Compound, Space group, System, Functional, Remark, Result, experiment
wurtzite gallium monophosphide, -, under 4 GPa pressure, GFN1-xTB (tight binding), -, average volume per atom 21 Å3/atom, GaP (F-43m) at ambient pressure: volume 20.24 Å³/atom (diffraction)
Zr3S3Se2Te, P3m1, -1.6% biaxial strain in the (0001) plane, TM, -, density of electronic states g(E) within roughly 0.2 eV on either side of the Fermi level 0.205 states/eV per atom, -
TaTi3C2Ge2, "Pmm2, orthorhombic", +1.6% uniaxial strain parallel to [001], DFT-PBEsol, -, strain-induced change in total energy 2.581 meV per atom; stress along the uniaxial loading direction (positive for tension) 3.770 GPa, -
CrPd5As, P4/mmm, -, WC, not the ground state, net spin moment 0.5 μB/atom, -
caesium hexafluorocobaltate(IV) (Cs2CoF6), "Fm-3m, cubic", -, SCAN, -, calculated E_gap 1.0 eV, -
YSiTe3, "P-31m, trigonal", -, MACE-MPA-0+D3(BJ) (machine-learned potential), -, Hill shear modulus 13.02 GPa; modulus of elasticity (Hill average) 31.73 GPa; single-crystal elastic constant C11 59.50 GPa; single-crystal elastic constant C12 13.91 GPa; single-crystal elastic constant C13 4.04 GPa; single-crystal elastic constant C33 24.65 GPa, -
CrCo5, "Cmmm, orthorhombic", -, MACE-MPA-0 (machine-learned potential), -, ΔEf 0.1 eV/atom, -
Mo6SnPb, "Pm-3, cubic", -, PET-OMAD-S (machine-learned potential), -, longitudinal acoustic velocity (polycrystalline average) 5.642 km/s; transverse wave speed cT in a polycrystalline solid 3.048 km/s; elastic Debye temperature θD 397.8 K, -